We ran PET-OMat-S+D3(BJ) (machine-learned potential) on In3P2As (Cm) (under biaxial strain of -1% in the (001) plane) and found that its volume is 26 A^3/atom. When Mn2OSe (P-4m2) is calculated with PBEsol, the volume is 16 A^3/atom. When B6N5Sb (P-62m) is calculated with GFN1-xTB (tight binding), the volume is 10 A^3/atom. When MnTe (P63/mmc) (at 3 GPa) is calculated with PBE, the volume is 22 A^3/atom. Experimentally, MnTe (P63/mmc) at ambient pressure has a volume of 25.20 Å³/atom (diffraction). When WCuO3 (Pm-3m) is calculated with PBEsol, the volume is 12 A^3/atom. We ran PBE+D3(BJ) on AgPO2 (P4mm) and found that its volume is 12 A^3/atom. We ran CHGNet 0.3.0 (machine-learned potential) on cinnabar-type CdTe (P3121) and found that its volume is 33 A^3/atom. In the lab, CdTe (F-43m) shows a volume of 34.01 Å³/atom (diffraction). When Sn2BiNaO6 (C2/m) is calculated with PBE, the volume is 17 A^3/atom. We ran PET-OMat-S (machine-learned potential) on CSi7 (Pm) and found that its volume is 17 A^3/atom. When Ni2Sc2N3Br3 (P-6m2) is calculated with PET-OMat-S (machine-learned potential), the volume is 17 A^3/atom. When Ni2Er4C5 (Pmm2) is calculated with PBE, the volume is 14 A^3/atom. We ran SevenNet-l3i5 (machine-learned potential) on ScGa3O6 (R3) and found that its volume is 11 A^3/atom.